Computed values

Calculations on rhombohedral RbBrCl₂ (R-3m, no. 166) with PBEsol (remark: without LO-TO splitting) yield a top optical phonon of 276 cm⁻¹.
Calculations on Cu2ZnGeTe4 (I-42m) (-1.5% uniaxial strain along [110]) with r2SCAN yield a volume of 27.0 Å³ per atom.
With GW (G0W0 from PBEsol), we obtain for tetragonal B₃As₂Sb (I-4m2, no. 119) ((001) in-plane biaxial strain of +2%) a theoretical band gap of 1.09 eV.
With r2SCAN+SOC, we obtain for monoclinic SnCdAu₂S₃Te (Cm, no. 8) a density of states within about 0.2 eV of the Fermi level of 0.042 states/eV per atom.
Calculations on A15 V3Ir (Pm-3n) (+1.5% uniaxial strain along [001]) with HSE06 yield a theoretical band gap of 0.00 eV. In the lab, unstrained V3Ir (A15, Pm-3n) shows a band gap of 0 eV (a metal, no gap).
With LDA, we obtain for LiLuNiSn (F-43m) (-1% biaxial strain in the (001) plane) (remark: without LO-TO splitting) a top optical phonon of 400 cm⁻¹.
With LDA, we obtain for Si-III (6 GPa) a volume of 16.6 Å³ per atom. Experiment gives Si (Ia-3) at ambient pressure a volume of 18.26 Å³/atom (diffraction).
Calculations on tetragonal CCl₄ (I-42m, no. 121) with HSE06+D3 yield a theoretical band gap of 6.19 eV.
Calculations on orthorhombic FeMn₂Si₃ (Cmmm, no. 65) with HSE06 yield a net moment of 1.08 μB per atom.
With PBEsol, we obtain for monoclinic Mg₅S₂SeTe₂ (Cm, no. 8) a mean electron mass of 0.20 electron masses.
With PBEsol, we obtain for cubic NbAlSrBaO₆ (F-43m, no. 216) an elastic Debye temperature of 609.6 K.
With HSE06, we obtain for BaYSe2F (P4/mmm) a theoretical smallest direct gap of 2.701 eV and a hole mass (harmonic mean over directions) of 0.440 m_e.